Q: What does HSE06@PBE give for Zn2SSe [R3m] (+1.6% uniaxial strain along [0001], other dimensions held)?
A: The calculated energy gap is 2.46 eV.

Q: What does SevenNet-l3i5 (machine-learned potential) give for beta-Ag2Te [P21/c] (+0.75% biaxial strain in the (001) plane)?
A: The volume is 23.6 Å³ per atom.
As measured, unstrained Ag2Te (P21/c) has a volume of 22.61 Å³/atom (diffraction).

Q: What does DFT (LDA) give for MgAg2 [Immm] (-1.5% uniaxial strain along [001])?
A: The lowest zone-center optical phonon frequency (negative if imaginary) is 110.3 cm⁻¹.

Task: estimate the DFT-r2SCAN result for a two-dimensional structure of magnesium dibromide (MgBr$_2$).
Answer: calculated energy gap 5.76 eV